| Formula | Space group | Functional | Result | measured |
|---|---|---|---|---|
| FeVO4 | P-1 | r2SCAN+U+rVV10 | [10−1]-direction electron mass 3.6 mₑ; electron effective mass along a direction 13° from [101] 18 mₑ; conduction-band effective mass 7° off the ac-plane normal 31 mₑ | - |
| C7H7Cl2NO2S | P-1 | r2SCAN+rVV10 | cell volume per atom 11.1 Å³ per atom | volume = 12.01 Å³/atom (299 K, diffraction) |
| ZnMnWO6 | P42nm | r2SCAN+U | rate of change of the band gap with pressure 20.1 meV/GPa; calculated V(dE_g/dV) -4.23 eV; calculated direct band gap deformation potential ∂E_g,dir/∂ln V -4.23 eV; d(log moment)/d(log volume) 0.54; bulk modulus B 211 GPa | - |
| tetragonal Cu5Zn2Ge | I4/mmm | r2SCAN | unscreened Drude plasma frequency ħω_p 8.02 eV; minimum unscreened plasma energy over polarizations 7.92 eV; energy of the lowest plasmon mode 15.32 eV; plasmonic FOM (−Re ε/Im ε) at 633 nm 1.1; solar-weighted absorptance of an optically thick sample 24 %; luminous transmittance T_lum for a 10 nm thin film 32 % | - |
| orthorhombic Eu3FeO6 | Cmc21 | r2SCAN+U | local magnetic moment on Fe -3.72 μ_B | - |
| monoclinic Co4Ni8Pt | C2/m | r2SCAN | n(Co 3d) per atom summed over filled states 7.7; barycentre of the filled part of the Co 3d band referenced to the Fermi energy -2.92 eV; n(Ni 3d) per atom summed over filled states 8.8; barycentre of the filled part of the Ni 3d band referenced to the Fermi energy -2.37 eV; n(Pt 5d) per atom summed over filled states 9.0; barycentre of the filled part of the Pt 5d band referenced to the Fermi energy -4.26 eV | - |
| rhombohedral Y2GeCl2 | R-3m | r2SCAN+rVV10 | energy spacing of the two uppermost valence bands 0.00 eV | - |
| tetragonal ThNi2Si2 | I4/mmm | r2SCAN | CIELAB lightness L* 74; CIE a* -2; b* value 2; CIE 1976 a,b chroma 3 | - |
| monoclinic Cs3Rb2TlCl6 | C2/m | HSE06 | calculated minimum direct energy gap 5.20 eV; calculated band gap with SOC 4.81 eV; calculated smallest same-k valence-to-conduction gap with SOC 4.93 eV | - |
| RuTeSe | P21/c | r2SCAN | rate of change of the band gap with pressure 12.6 meV/GPa; calculated V(dE_g/dV) -1.58 eV; calculated direct band gap deformation potential ∂E_g,dir/∂ln V -2.37 eV; bulk modulus B 126 GPa | - |
| orthorhombic NiPt3Cu4 | Immm | r2SCAN | DOS at the Fermi level 0.57 per eV per atom | - |
| tetragonal TiMn2Rh3 | P4/mmm | r2SCAN | average net Bader charge per Ti atom 1.53 e; average net Bader charge per Mn atom 0.78 e; average net Bader charge per Rh atom -1.03 e | - |